Calculated properties

hafnium zirconium titanium oxide (HfZr2TiO8) (C222, orthorhombic), +3% biaxial strain in the (010) plane, other dimensions held | GW (G0W0 from r²SCAN) | calculated band gap: 4.6 eV
NbCo2Pt (Fm-3m) | r²SCAN | calculated band gap: 0.0 eV
Cs3Rb2CuBiSb (R3m), at 4 GPa | HSE | calculated band gap: 1.8 eV
calcium zinc oxide (CaZnO2) (Pmmn, orthorhombic) | HSEsol | calculated band gap: 3.9 eV
AgSbTe2 (Amm2, orthorhombic) | sX-LDA | calculated band gap: 0.0 eV; vs lab value: AgSbTe2 (alloy, Fm-3m): band gap 0.3 eV (optical reflectance)
intermetallic CaMg5GaSn (C2/c, monoclinic) | optB86b-vdW | calculated band gap: 0.0 eV
strontium yttrium oxide (Sr2YO3) (P-3m1, trigonal), P-3m1 order with 17% unlike pairs | HISS+SOC | calculated band gap: 0.0 eV
potassium hafnium lead selenide (KHf2PbSe6) (C2/c, monoclinic) | HSE | calculated band gap: 0.0 eV
PbHgSe2 (Amm2), at 2 GPa | HSE | calculated band gap: 0.0 eV
BaSrTiRuO6 (F-43m), +4.5% uniaxial strain along [111], other dimensions held | MS-PBEl | calculated band gap: 0.0 eV
tetragonal scheelite BiVO4 (I41/a), -1% uniaxial strain along [001] | HSE | calculated band gap: 3.4 eV
ZrSn2S3Se3 (Cm) | HSE06+D3(BJ) | calculated band gap: 1.0 eV
indium gallium aluminum antimonide (In2Ga2AlSb5) (C222, orthorhombic) | LDA | calculated band gap: 0.0 eV
K2TeCl4I2 (I4/m) | HSE | calculated band gap: 2.8 eV
CoPdNi2Si4 (Pm) | GGA-PBEsol | calculated band gap: 0.0 eV
SbAlCl6 (C2/m, monoclinic), -0.5% biaxial strain in the (010) plane | r²SCAN50 | calculated band gap: 7.1 eV
ordered Hf0.75Ti0.25Se2 (R-3m, rhombohedral), on the lattice of Hf3TiS8 | rev-vdW-DF2 | calculated band gap: 0.0 eV
CuIn2PtO6 (R3), on the lattice of CuBi2PtO6 | GGA-PBEsol | calculated band gap: 0.0 eV
intermetallic Y5Cu4Ga (P4/mmm, tetragonal), at 4 GPa | r²SCAN | calculated band gap: 0.0 eV
Ni4Sn3Sb (C2/c) | LDA | calculated band gap: 0.0 eV
Ge3Si4C3 (Cm, monoclinic) | GFN1-xTB (tight binding) (remark: doubtful: so small a gap may close between the k-points) | calculated band gap: 0.0 eV
PbCl2-type CdF2, +1% biaxial strain in the (010) plane | HSE | calculated band gap: 4.9 eV; vs lab value: unstrained CdF2 (Fm-3m): band gap 7.8 eV (an indirect gap, at an unstated temperature)
C4H2N2Te4 (P21/c, monoclinic), at 4.5 GPa | r²SCAN+rVV10 | calculated band gap: 0.0 eV
intermetallic HfPt (Pmma, orthorhombic) | TM | calculated band gap: 0.0 eV